Calculated properties

At the SevenNet-l3i5 (machine-learned potential) level, TiW3Al2C2 [P3m1] shows a c44 of 61.50 GPa, a Poisson's ratio (Voigt–Reuss–Hill average) of 0.343, a longitudinal acoustic velocity (polycrystalline average) of 5.046 km s⁻¹, a polycrystalline transverse sound velocity of 2.468 km s⁻¹ and a θD from the mean sound velocity of 346.4 K. At the PET-MAD-S 1.6 (machine-learned potential) level, ordered TaGe0.5Si1.5 [P4mm] shows a c44 of 176.9 GPa, a Poisson's ratio (Voigt–Reuss–Hill average) of 0.170, a longitudinal acoustic velocity (polycrystalline average) of 5.769 km s⁻¹, a polycrystalline transverse sound velocity of 3.637 km s⁻¹ and a θD from the mean sound velocity of 486.4 K. According to PBEsol, BaAuAs (barium gold arsenide) [P6_3/mmc] has a c44 of 29.50 GPa, a Poisson's ratio (Voigt–Reuss–Hill average) of 0.264, a longitudinal acoustic velocity (polycrystalline average) of 3.495 km s⁻¹, a polycrystalline transverse sound velocity of 1.980 km s⁻¹ and a θD from the mean sound velocity of 219.8 K. According to PBE, Ru2P (ruthenium phosphide) [Fm-3m] has a c44 of 25.83 GPa, a Poisson's ratio (Voigt–Reuss–Hill average) of 0.401, a longitudinal acoustic velocity (polycrystalline average) of 5.915 km s⁻¹, a polycrystalline transverse sound velocity of 2.400 km s⁻¹ and a θD from the mean sound velocity of 334.2 K. According to PET-OMAD-S (machine-learned potential), defect chalcopyrite HgGa2S4 [I-4] has a c44 of 31.43 GPa, a Poisson's ratio (Voigt–Reuss–Hill average) of 0.260, a longitudinal acoustic velocity (polycrystalline average) of 3.697 km s⁻¹, a polycrystalline transverse sound velocity of 2.107 km s⁻¹ and a θD from the mean sound velocity of 247.9 K. Measurements on CuGaS2 (I-42d) find a Debye temperature of 356 K (T to 0 K limit). According to PET-OMAD-S (machine-learned potential), chalcopyrite CuGaS2 [I-42d] has a c44 of 48.54 GPa, a Poisson's ratio (Voigt–Reuss–Hill average) of 0.320, a longitudinal acoustic velocity (polycrystalline average) of 5.355 km s⁻¹, a polycrystalline transverse sound velocity of 2.758 km s⁻¹ and a θD from the mean sound velocity of 349.1 K. According to PET-MAD-S 1.6 (machine-learned potential), Al3Sb2As [I-4m2] has a c44 of 42.65 GPa, a Poisson's ratio (Voigt–Reuss–Hill average) of 0.258, a Vickers hardness (empirical model) of 4.821 GPa, a longitudinal acoustic velocity (polycrystalline average) of 4.913 km s⁻¹, a polycrystalline transverse sound velocity of 2.805 km s⁻¹ and a θD from the mean sound velocity of 308.4 K. When ZnS (F-43m) is measured, the C44 is 43.6 GPa (sphalerite, single crystal, 298 K), the Poisson's ratio is 0.28 (Cleartran), the longitudinal speed of sound is 5.36 km/s (sphalerite), the transverse speed of sound is 2.776 km/s (295 K, Voigt-Reuss-Hill average of measured elastic constants) and the Debye temperature is 339 K (calorimetric, low-temperature heat capacity). According to PBEsol, zinc-blende ZnS [F-43m] has a c44 of 48.37 GPa, a Poisson's ratio (Voigt–Reuss–Hill average) of 0.313, a longitudinal acoustic velocity (polycrystalline average) of 5.478 km s⁻¹, a polycrystalline transverse sound velocity of 2.859 km s⁻¹ and a θD from the mean sound velocity of 355.9 K. At the PET-OMat-S (machine-learned potential) level, Ga2AlPN2 [I-4m2] shows a c44 of 83.70 GPa, a Poisson's ratio (Voigt–Reuss–Hill average) of 0.268, a Vickers hardness (empirical model) of 10.58 GPa, a longitudinal acoustic velocity (polycrystalline average) of 7.029 km s⁻¹, a polycrystalline transverse sound velocity of 3.956 km s⁻¹ and a θD from the mean sound velocity of 544.5 K. According to PET-OMAD-S (machine-learned potential), MgBeSe2 (magnesium beryllium selenide) [P3m1] has a c44 of 21.43 GPa, a Poisson's ratio (Voigt–Reuss–Hill average) of 0.298, a longitudinal acoustic velocity (polycrystalline average) of 4.962 km s⁻¹, a polycrystalline transverse sound velocity of 2.660 km s⁻¹ and a θD from the mean sound velocity of 319.2 K. As measured, TiHfCN (alloy, Fm-3m) has a Poisson's ratio of 0.21 (sound velocity). At the MACE-MPA-0 (machine-learned potential) level, TiHfCN [P3m1] shows a c44 of 93.05 GPa, a Poisson's ratio (Voigt–Reuss–Hill average) of 0.260, a longitudinal acoustic velocity (polycrystalline average) of 6.577 km s⁻¹, a polycrystalline transverse sound velocity of 3.745 km s⁻¹ and a θD from the mean sound velocity of 555.1 K. Measurements on W (Im-3m) find a C44 of 161 GPa (cubic, single crystal, 298 K, adiabatic), a Poisson's ratio of 0.28 (polycrystal, 295 K), a longitudinal speed of sound of 5180 m/s (298 K, annealed), a transverse speed of sound of 2.89 km/s (polycrystal, 295 K) and a Debye temperature of 400 K (low-temperature value). According to PBEsol, W [Im-3m] has a c44 of 152.2 GPa, a Poisson's ratio (Voigt–Reuss–Hill average) of 0.292, a longitudinal acoustic velocity (polycrystalline average) of 5.257 km s⁻¹, a polycrystalline transverse sound velocity of 2.849 km s⁻¹ and a θD from the mean sound velocity of 377.9 K. Measurements on NiAl (Pm-3m) find a C44 of 112 GPa (B2, single crystal, 298 K) and a Poisson's ratio of 0.31 (CsCl type (B2)). At the PBEsol level, B2 NiAl shows a c44 of 128.6 GPa, a Poisson's ratio (Voigt–Reuss–Hill average) of 0.302, a longitudinal acoustic velocity (polycrystalline average) of 6.790 km s⁻¹, a polycrystalline transverse sound velocity of 3.619 km s⁻¹ and a θD from the mean sound velocity of 529.9 K. In the lab, unstrained ScB2 (AlB2 type, P6/mmm) shows a Debye temperature of 790 K (calorimetric, corrected value from low-temperature heat capacity). At the PET-OMAD-S (machine-learned potential) level, ScB2 [P6/mmm] (on the lattice of YB2) shows a c44 of 89.83 GPa, a Poisson's ratio (Voigt–Reuss–Hill average) of 0.042, a longitudinal acoustic velocity (polycrystalline average) of 8.842 km s⁻¹, a polycrystalline transverse sound velocity of 6.114 km s⁻¹ and a θD from the mean sound velocity of 869.0 K. According to PET-MAD-S 1.6 (machine-learned potential), Ru2RhPt intermetallic [P4mm] has a c44 of 153.5 GPa, a Poisson's ratio (Voigt–Reuss–Hill average) of 0.270, a longitudinal acoustic velocity (polycrystalline average) of 5.475 km s⁻¹, a polycrystalline transverse sound velocity of 3.072 km s⁻¹ and a θD from the mean sound velocity of 422.4 K. At the PET-OMAD-S (machine-learned potential) level, Al3NAs2 [I-4m2] shows a c44 of 58.85 GPa, a Poisson's ratio (Voigt–Reuss–Hill average) of 0.283, a Vickers hardness (empirical model) of 7.019 GPa, a longitudinal acoustic velocity (polycrystalline average) of 6.339 km s⁻¹, a polycrystalline transverse sound velocity of 3.489 km s⁻¹ and a θD from the mean sound velocity of 443.9 K.